First-principles data

| crystal | symmetry | observed | method | V/N [A^3/atom] |
|---|---|---|---|---|
| Ti2ZnGa3 | Cmmm, #65 | - | DFT (r2SCAN) | 15.2 |
| Ti2Fe3Pt3 | Pmmm, #47 | - | DFT (r2SCAN) | 14.0 |
| Ti2NiSi2 | C2/m | - | DFT (r2SCAN) | 13.8 |
| Mg2ZnSeS2 | Cmc2_1, #36 | - | DFT (r2SCAN) | 22.8 |
| YTaC2 | R-3m, #166 | - | DFT (r2SCAN) | 13.2 |
| HfRh6Si3P | P-6m2, #187 | - | DFT (r2SCAN) | 13.9 |
| Mg2PtSi | P63/mmc | volume = 16.73 Å³/atom (diffraction) | DFT (r2SCAN) | 16.9 |
| Ni2SiO4 spinel | - | volume = 9.30 Å³/atom (296 K, diffraction) | hybrid DFT (HSE06) | 9.3 |